{"formula": "Bi2InTi5", "sg": "C2/c", "case": "neutral antisite indium on the bismuth sublattice (In_Bi), 32-atom cell", "xc": "HSE12s", "density of states N(E) averaged over approximately EF ± 0.4 eV [states/eV per atom]": 0.605}
{"formula": "Ni5AsTe2", "sg": "I4/mmm", "case": "two-dimensional structure, 1 layer", "xc": "rVV10", "enthalpy of formation [eV/atom]": -0.06}
{"formula": "Lu3ScO6", "sg": "R-3", "case": "La substituting for Sc (site 1 of 2), 1 in 4", "xc": "DFT-HSE06", "calculated widest gap in the density of states around EF [eV]": 5.421, "calculated HOMO-LUMO energy gap ΔEHL [eV]": 5.421}
{"formula": "CdSbO3", "sg": "R3", "case": "gallium replacing cadmium (Ga_Cd) (site 1 of 2), 1 in 8", "xc": "DFT-r2SCAN", "calculated widest gap in the density of states around EF [eV]": 1.430, "calculated HOMO-LUMO energy gap ΔEHL [eV]": 0.000}
{"formula": "(100) InBiSe3 surface", "sg": "Pnma", "case": "9.8 Å film", "measured": "InBiSe3 (alloy, R-3m): band gap = 0.85 eV (film, optical)", "xc": "HISS", "calculated bandgap [eV]": 1.65}
{"formula": "(010) Mo4WNb surface", "sg": "Cmm2", "case": "6.7 Å film", "xc": "HSE12s+SOC", "electron work function [eV]": 4.83}
{"formula": "SnCdPb2Te4", "sg": "P4mm", "case": "neutral cadmium vacancy (V_Cd), 32-atom cell", "xc": "DFT-HSE06", "density of states N(E) averaged over approximately EF ± 0.4 eV [states/eV per atom]": 0.345}
{"formula": "VTiSrO5", "sg": "C2/c", "case": "barium replacing strontium (Ba_Sr), 1 in 4", "xc": "DFT-r2SCAN", "net μ_spin per cell [μB]": 4}
{"formula": "Al4InP5", "sg": "I-4m2", "xc": "DFT (LDA)", "calculated widest gap in the density of states around EF [eV]": 1.398, "calculated HOMO-LUMO energy gap ΔEHL [eV]": 1.398}
{"formula": "(100) FeScSi surface", "sg": "I4/mmm", "case": "7.7 Å film", "xc": "HISS", "remark": "doubtful: it includes the strain energy of another functional's geometry", "surface energy per unit area [J m⁻²]": 1.21}
{"formula": "FePt3", "sg": "P4/mmm", "measured": "FePt3 (phase not stated): ordered moment = 3.3 μB (for Fe)", "xc": "DFT-r2SCAN", "density of states N(E) averaged over approximately EF ± 0.4 eV [states/eV per atom]": 0.700, "largest atomic spin magnetic moment [μB]": 3.625}
{"formula": "(010) PtRh3Mn surface", "sg": "P21/m", "case": "5.7 Å film", "xc": "PET-OMat-S (machine-learned potential)", "remark": "not the ground state", "surface energy per unit area [J m⁻²]": 2.32}
{"formula": "(001) ZrCu2Te3 surface", "sg": "C2/m", "case": "7.1 Å film", "xc": "PET-OMAD-S (machine-learned potential)", "surface energy per unit area [J m⁻²]": 0.39}
{"formula": "Sn3HfS5Se3", "sg": "Pm", "xc": "SCAN+rVV10", "remark": "doubtful: it includes the strain energy of another functional's geometry", "enthalpy of formation [eV/atom]": -0.72}
{"formula": "PuSrO4", "sg": "R-3m", "case": "nitrogen replacing oxygen (N_O) (4-fold site), 1 in 16", "xc": "r2SCAN+SOC", "remark": "doubtful", "density of states N(E) averaged over approximately EF ± 0.4 eV [states/eV per atom]": 0.192}
{"formula": "chalcopyrite AlGaAs2", "xc": "DFT-r2SCAN", "volume per atom [Å^3/atom]": 22.8}
{"formula": "PdAg2", "sg": "Pnma", "xc": "DFT-PBEsol", "density of states N(E) averaged over approximately EF ± 0.4 eV [states/eV per atom]": 0.368}
{"formula": "NbNi2Al", "sg": "P4/mmm", "case": "(110) surface, 5.9 Å film", "xc": "PBEsol+DMFT", "largest lasting magnetic moment of any d shell in the paramagnetic regime [μB]": 0.170, "largest instantaneous d-electron local moment [μB]": 1.795, "ratio of the quasiparticle effective mass to the band mass": 1.249}
{"formula": "Sr4RbCs3Sb4", "sg": "I4mm", "xc": "DFT-HSE06", "calculated bandgap [eV]": 1.80}
{"formula": "AlAg6", "sg": "R-3", "case": "neutral antisite silver on the aluminum sublattice (Ag_Al), 28-atom cell, Al-rich", "xc": "DFT-HSE06", "remark": "doubtful: it includes the strain energy of another functional's geometry", "formation energy E_f [eV]": 0.34}
{"formula": "Ni9Y2Mg", "sg": "C2/m", "xc": "DFT-r2SCAN", "density of states N(E) averaged over approximately EF ± 0.4 eV [states/eV per atom]": 0.790, "spin polarization near EF [%]": -38.25, "largest atomic spin magnetic moment [μB]": 0.428}
{"formula": "Au2Pd2Ti3Zr5", "sg": "Imm2", "xc": "DFT-PBEsol", "polycrystalline longitudinal elastic wave velocity vl [km s⁻¹]": 4.606, "isotropic aggregate VS [km s⁻¹]": 2.117, "elastic Debye temperature θD [K]": 268.1}
{"formula": "Ni6BSi2", "sg": "P31m", "case": "neutral nickel vacancy (V_Ni) (13-fold site), 27-atom cell", "xc": "AM05", "density of states N(E) averaged over approximately EF ± 0.4 eV [states/eV per atom]": 0.479}
{"formula": "FeGe", "sg": "Pm-3m", "xc": "DFT-r2SCAN", "lattice parameter along the a axis [Å]": 2.858, "ρ [g/cm3]": 9.135, "mean nearest-neighbour distance [Å]": 2.475, "average distance between Ge and its 8 nearest neighbours [Å]": 2.475}